DFT results

| formula | space group | method | computed Eg [eV] | expt. |
|---|---|---|---|---|
| Mg2SiO4 | Fd-3m | HSE06 | 6.99 | Mg2SiO4 (forsterite, Pnma): band gap 7.8 eV |
| Heusler Co2SiV | - | r2SCAN | 0.00 | - |
| Na2CdS2 | Ibam | DD-RSH-CAM with spin-orbit coupling | 3.66 | - |
| Li24Nb7O32Ti | Cm, No. 8 | HSE06 | 1.72 | - |
| Al2CaP2 | R-3m, No. 166 | HSE06 | 0.83 | - |
| BaCu | P6_3/mmc, No. 194 | optB86b-vdW | 0.00 | - |
| Rh7ReSe36Cl24 | P1 | HSE06 | 1.18 | - |
| defect stannite zinc selenogallate | - | r2SCAN | 1.60 | band gap 2.32 eV (defective stannite, single crystal, 298 K, optical absorption) |